Computed values

compound & symmetry & case & experiment & functional & remark & result \\
\hline
AsIn3P2 & Cc, monoclinic & - & - & HSE06 & - & m*_DOS,h (HSE06) 0.66 m₀; HSE06 hole complexity factor 1.5; minimum effective mass of holes over all directions at the HSE06 level 0.44 m₀; HSE06 hole effective mass along the heaviest direction 0.53 m₀; minimum same-k energy spacing between the topmost valence band and the next near the valence band maximum in HSE06 0.01 eV; assured hole Fermi surface complexity factor (HSE06) 1.5 \\
As2Ho3S & Immm, orthorhombic & - & - & r2SCAN+rVV10, with independent particles & - & imaginary part of the film's refractive index at 365 nm 1.42; n (film, λ = 365 nm) 2.91 \\
Cu2InTb (2 1 1) surface & Fm-3m, cubic & - & - & r2SCAN+rVV10 & - & surface energy per unit area 1.61 J m⁻² \\
FeGaMn2 & Imm2, orthorhombic & - & FeGaMn2 (tetragonal Heusler (D0_22-type), I4/mmm): saturation moment per atom 0.1775 μB (5 K, magnetometry) & r2SCAN & - & net spin moment 0.00 μB/atom \\
Al6C3N2 & R-3m, rhombohedral & - & volume 11.08 Å³/atom (diffraction) & r2SCAN & - & average volume per atom 10.8 Å³/atom \\
LiO2Tb & Pnma, orthorhombic & - & - & r2SCAN & - & enthalpy of formation -3.17 eV per atom \\
AgFO (1 1 -1) surface & P-1, triclinic & - & - & r2SCAN & - & surface energy per unit area 0.24 J m⁻² \\
CrOF & Pmmn & - & - & HSE06 & - & calculated VBM–CBM gap 4.09 eV \\
V4SiC3 & P63/mmc & - & - & r2SCAN & - & line resistivity at 8 nm linewidth and 300 K (square cross-section, r2SCAN with any spin-orbit coupling correction) 65.2 μΩ-cm; r2SCAN Drude scattering time τ of electrons at 300 K, including any SOC correction 5.7 fs; phonon contribution to the resistivity at 77 K from Ziman's formula with the r2SCAN functional and any spin-orbit coupling (SOC) correction 4.95 μΩ-cm; unscreened plasma frequency (r2SCAN, spin-orbit corrected where applicable) 3.78 eV; phonon-limited TCR at 300 K (r2SCAN, including any SOC correction) 0.438 % per K; ratio of the largest to the smallest principal resistivity 1.27 \\
Ag2ZnSnS4 & I-42m & - & - & HSE06 & without LO-TO splitting & highest-frequency Γ mode without LO–TO splitting 345 cm⁻¹ \\
K2O4Se & P2_1/c, monoclinic & - & - & G0W0 with the Bethe-Salpeter equation (from r2SCAN) & - & calculated E_g^opt (G0W0+BSE) 3.46 eV; lowest zero-momentum exciton energy E_X (G0W0/BSE) 3.50 eV; E_b (lowest singlet exciton, G0W0 QP levels) 1.27 eV \\
BCu2GaSe4 & I-4, tetragonal & temperature: 300, mass of: Cu, mass: 107.9 & - & Boltzmann equation in r2SCAN, with Cu's mass set to 107.9 & - & wave-like tunneling fraction of the lattice thermal conductivity at 300 K from the Boltzmann transport equation in r2SCAN with the mass of one element altered 3.00 %; Γ_4ph/Γ_total of heat-carrying phonons at 300 K (r2SCAN, BTE, mass of one element changed) 9.0 %; κ-weighted median phonon MFP at 300 K with mass substitution on one element (Boltzmann transport, r2SCAN meta-GGA) 125.2 nm; κ_L along a at 300 K (BTE, r2SCAN, one element's mass modified) 3.79 W m-1 K-1; κ_l,b (300 K, BTE, r2SCAN, mass substitution on one element) 3.79 W m-1 K-1; lattice thermal conductivity along the c axis at 300 K (BTE, r2SCAN, one element's mass modified) 3.93 W m-1 K-1 \\
CsCl-type RhSc (1 1 1) surface & - & - & - & r2SCAN & - & work function 3.64 eV \\
AsCdK & P4/nmm, tetragonal & - & - & r2SCAN & - & enthalpy of formation -0.56 eV per atom \\
CuGaSe4Si (1 2 1) surface & I-4, tetragonal & - & - & r2SCAN & may be polar & surface energy per unit area 0.55 J m⁻² \\
H6MnO6Sr2 & P2_1/c, monoclinic & - & - & HSE06, on the structure from r2SCAN+U, of the electrons alone, at long wavelengths & - & birefringence magnitude 0.005; index of refraction 1.686 \\
ordered Sn0.75Si0.25O2 (0 1 1) surface & Immm, orthorhombic & - & - & r2SCAN & - & surface energy per unit area 1.29 J m⁻² \\
NNb4Re2 & Fd-3m, cubic & - & - & r2SCAN & - & enthalpy of formation -0.45 eV per atom \\
ilmenite-type GeMnO3 & - & temperature: 300 & - & HSE06 & without scattering by spins & BTE-calculated κ_latt in the direction of easiest heat flow at 300 K (DFT-HSE06) 11.32 W m-1 K-1; directionally averaged lattice thermal conductivity κ_L of the isotopically pure crystal at 300 K from the HSE06 phonon BTE 10.19 W m-1 K-1; BTE-calculated a-axis lattice thermal conductivity κ_L at T = 300 K at the HSE06 level 11.32 W m-1 K-1; bb component of the lattice thermal conductivity tensor at 300 K (BTE with HSE06 force constants) 11.32 W m-1 K-1; lattice thermal conductivity along the c axis at 300 K (BTE, HSE06) 7.71 W m-1 K-1 \\
Ga2LaMg5 (1 3 0) surface & Immm, orthorhombic & - & - & r2SCAN & - & work function 3.68 eV \\
Fe3Ni2 & P4/mmm, tetragonal & - & - & r2SCAN+rVV10 & - & enthalpy of formation -0.07 eV per atom \\
alpha-KNO3 & Pnma, orthorhombic & - & formation enthalpy -494.5 kJ/mol (298.15 K, National Bureau of Standards evaluation of thermochemical measurements) & r2SCAN+rVV10 & - & enthalpy of formation -1.11 eV per atom \\
M-type BaGa12O19 & - & - & - & r2SCAN+rVV10 & - & average volume per atom 10.4 Å³/atom \\
Sr2AlSbO6 & Fm-3m & - & - & r2SCAN+rVV10 & - & calculated VBM–CBM gap 3.23 eV \\
AlGa2Te3 & C2/m, monoclinic & - & - & derived from AMSET without the carriers' screening of phonons (r2SCAN's bands fitted to HSE06's, with spin-orbit coupling), and from the phonons' Boltzmann equation (r2SCAN+rVV10) & - & p-type zT_max at 600 K with κ_lat extrapolated from 300 K 0.251 \\
pabstite (BaO9Si3Sn) & - & - & volume 13.77 Å³/atom (diffraction) & r2SCANh & - & average volume per atom 13.9 Å³/atom \\
NaZnAs & Pnma & - & - & AMSET (on r2SCAN's bands) & - & electron mobility (μ_e) in the PD 1278.7 cm²/(V s); photodiode hole mobility μ_h 30.9 cm²/(V s) \\
Ag4MgSc3 & I4/mmm, tetragonal & ISPIN = 1 & - & r2SCAN & - & enthalpy of formation -0.26 eV per atom \\
BiGaO6Te & P312, trigonal & temperature: 300, mass of: Bi, mass: 40.0 & - & Boltzmann equation in the hybrid HSE06, with Bi's mass set to 40 & - & relative coherence contribution to the lattice thermal conductivity at 300 K (BTE, HSE06, mass of one element modified) 4.95 %; HSE06-BTE ratio of four-phonon to total scattering for heat-conducting modes at T = 300 K, with the mass of one atomic species altered 4.9 %; MFP above which phonons carry half of the heat at 300 K (HSE06 Boltzmann transport, mass of one element altered) 23.3 nm; a-axis phonon thermal conductivity κ_ph at T = 300 K from HSE06 Boltzmann transport with one element's mass artificially changed 7.27 W m-1 K-1; lattice thermal conductivity along the b axis at 300 K from the Boltzmann transport equation in HSE06 with the atomic mass of one element changed 7.27 W m-1 K-1; κ_lat,c (300 K, BTE, HSE06, mass substitution on one element) 5.53 W m-1 K-1 \\
Mg2Al2Se5 & P-3m1 & - & - & an optimally tuned hybrid (PBE-based, with a spin-orbit correction) & - & calculated band gap indirectness (E_dir − E_g) from the optimally tuned hybrid 0.00 eV \\
MgSc2S4 & Fd-3m & - & - & r2SCAN & - & calculated density 2.66 g/cm^3; E_hull (compound itself excluded from the hull) -14 meV per atom; E_coh 5.15 eV per atom \\
Ho6O12W & R-3, rhombohedral & - & - & Boltzmann equation in r2SCAN & - & ratio of coherence conductivity κ_c to total lattice thermal conductivity κ_L at 300 K (BTE with the r2SCAN functional) 11.00 %; lattice thermal conductivity anisotropy ratio κ_max/κ_min at 300 K (BTE, r2SCAN) 1.32; lattice thermal conductivity along the least conductive direction at 300 K (BTE, r2SCAN) 3.85 W m-1 K-1; mean relative phonon linewidth at 300 K (BTE, r2SCAN) 2.40 %; r2SCAN direction-averaged lattice thermal conductivity κ_L at 300 K 4.26 W m-1 K-1 \\